compound; symmetry; system; theory; remark; result; measured
rhombohedral double perovskite Ba2BiTaO6; -; -3% (0001) biaxial strain, out-of-plane dimension fixed; GW (G₀W₀@PBE); -; computed E_gap 3.36 eV; Ba2BiTaO6 (R-3): band gap = 3.2 eV (film, 40 nm, optical absorption)
MgZnO2; R-3m, #166; -; DFT (r2SCAN); -; average volume per atom 9.5 Å3/atom; -
Pb2BiPS6; C2/m, #12; -; DFT (LDA); doubtful: the average over energy may be far from the value at the Fermi level itself, and can even change the other way; D(E) averaged from about 0.2 eV below to about 0.2 eV above EF 0.279 states/eV per atom; -
NbO2; -; 2D sheet; DFT-PBEsol; -; vacuum work function 7.09 eV; -
CrPCl; P-6m2, #187; at a pressure of 4 GPa; rev-vdW-DF2; -; net magnetic moment μ 0.77 μB/atom; -
SrCdRuO4; I4mm, #107; -; DFT (r2SCAN); -; computed E_gap 0.00 eV; -
Ba2ZnCoP3; C2/m, #12; -; DFT-PBE; -; net magnetic moment μ 0.00 μB/atom; -
TiSn3O8; Immm, #71; -; HSEsol; -; computed E_gap 3.32 eV; -
bixbyite In2O3; Ia-3, #206; -; DFT (r2SCAN); -; conduction-band effective mass 0.20 m_e; electron mass = 0.3 m_e (cubic)
Sn4Se3S5; Cm, #8; ε_biax = +0.75% in the (001) plane; PBE+D3(BJ); -; "a-axis lattice constant 13.01 Å; cell length b 7.522 Å; cell length c 5.854 Å; density 5.054 g/cm^3; ⟨dNN⟩ 2.631 Å; shortest Sn–X distance (X in the first shell) 2.602 Å"; -
TaW4; C2/m; -; DFT-PBEsol; -; average volume per atom 16.0 Å3/atom; -
InGaAsSb; R3m, #160; -; DFT-PBEsol; -; "density 5.571 g/cm^3; ⟨dNN⟩ 2.549 Å; a-axis lattice constant 4.316 Å; cell length c 21.13 Å; average distance from the As site to its 4 nearest neighbors 2.596 Å"; -
cubic LaGaO3; -; -; DFT-PBEsol; without LO-TO splitting; highest Γ-point phonon frequency 658 1/cm; -
Mn7Co; Pmmm, #47; -; PET-OMat-S (machine-learned potential); -; average volume per atom 11.1 Å3/atom; -
In2PbP2; Cmcm; +1.6% uniaxial strain along [100]; DFT-PBEsol; -; "maximum first-shell bond length around indium 3.277 Å; mean ε_trans -0.268 %"; -
high quartz (SiO2); -; -; non-SCC DFTB (tight binding); -; energy relative to the P6322 phase -6.35 meV atom⁻¹; -
Ni9Al2Ge; P4/mmm, #123; +2.25% (100) biaxial strain, out-of-plane dimension fixed; DFT-PBEsol; -; net magnetic moment μ 0.13 μB/atom; -
Ca2ZrTiO6; P4/mmm, #123; -; LDA+U; -; conduction-band effective mass 0.56 m_e; -
LaB6; Pm-3m; -; DFT (LDA); without LO-TO splitting; highest Γ-point phonon frequency 1291 1/cm; highest zone-centre phonon = 1234 cm⁻¹ (powder, Raman scattering)
GeSnO2; P4mm, #99; -; rev-vdW-DF2; -; average volume per atom 16.0 Å3/atom; -
SnSiO4; P-42_1m, #113; -; GLLB-SC; -; conduction-band effective mass 0.33 m_e; -
Y2Se3; Pnma, #62; +2% (001) biaxial strain, out-of-plane dimension fixed; rev-vdW-DF2; -; conduction-band effective mass 0.45 m_e; -
CuAlNBr; I2_12_12_1, #24; -; DFT-PBE; -; computed E_gap 0.38 eV; -
YTiGe; P4/nmm, #129; -; DFT-PBEsol; -; average volume per atom 20.3 Å3/atom; volume = 20.85 Å³/atom (diffraction)
KGeAsBr2; P-6m2, #187; at a pressure of 1.5 GPa; DFT-PBE; -; "a-axis lattice constant 4.414 Å; cell length c 9.310 Å; density 3.662 g/cm^3; ⟨dNN⟩ 2.750 Å"; -
LaCuOSe; P4/nmm, #129; ε_biax = +2% in the (001) plane; DFT-PBEsol; -; "minimum optical phonon frequency ω_min at the Γ point (imaginary modes negative) 34.40 1/cm; mean electronic dielectric constant ε∞ 8.421; mean long-wavelength refractive index 2.902"; -
In2AlAsSb2; P3m1, #156; ε_biax = +0.8% in the (0001) plane; DFT-PBEsol; -; "strain energy 1.148 meV atom⁻¹; mean in-plane stress σ∥ (positive = tensile) 0.754 GPa"; -
Ti4PdPt3Sn4; P-43m, #215; under +4.5% shear between [110] and [001]; BLYP; -; hole effective mass mh* harmonically averaged over directions 0.813 m_e; -
BrF3; Cmc2_1, #36; [001] axis strained uniaxially by +2%; HSE06@PBE; -; computed lowest direct band-gap energy E_dir 4.266 eV; -
TiZr2NbSi4; Pmm2, #25; -; MACE-MPA-0 (machine-learned potential); -; minimum optical phonon frequency ω_min at the Γ point (imaginary modes negative) 60.06 1/cm; -
CuPt-ordered In2AsSb; -; ε_biax = +1.5% in the (10-10) plane; CHGNet 0.3.0 (machine-learned potential); -; average volume per atom 32.7 Å3/atom; -
HfZrO4; Pmmn; +0.8% uniaxial strain along [100]; DFT-PBEsol; -; "maximum first-shell bond length around zirconium 2.080 Å; mean ε_trans -0.265 %"; -